First-principles data

Within r2SCAN, Zr4C3Cl2 in P-3m1 is found to have a formation enthalpy of -1.41 eV per atom.
Mg2TaVO6 in No. 146 was studied in r²SCAN+U, where its formation enthalpy equals -3.00 eV per atom.
Fe3CoSi4 in No. 146 was studied in r2SCAN, where its formation enthalpy equals -0.34 eV per atom.
Sr3WO6 in R-3c was studied in r2SCAN, where its formation enthalpy equals -2.96 eV per atom.
Within r²SCAN+rVV10, CoRhSe3 in No. 148 is found to have a formation enthalpy of -0.41 eV per atom.
Within r2SCAN, Ba3Ca2Ge2N6 in No. 12 is found to have a formation enthalpy of -0.81 eV per atom.
Within r²SCAN+rVV10, SnBi6Sb2Se in No. 44 is found to have a formation enthalpy of -0.06 eV per atom.
Within r2SCAN, Lu5Pb3Ge in No. 12 is found to have a formation enthalpy of -0.66 eV per atom.
Measurements on ScP (Fm-3m) find a formation enthalpy of -343 kJ/mol, or -1.78 eV/atom (298 K, Knudsen effusion at 1767-2209 K). Within HSEsol, ScP in F-43m is found to have a formation enthalpy of -1.10 eV per atom.
Ba5Pd4Cu4 in Pmma was studied in r²SCAN+rVV10, where its formation enthalpy equals -0.31 eV per atom.
TiMo2C2 in R-3m was studied in r2SCAN, where its formation enthalpy equals -0.47 eV per atom.
Within r2SCAN, CsSr2LaNi8P8 in No. 99 is found to have a formation enthalpy of -0.84 eV per atom.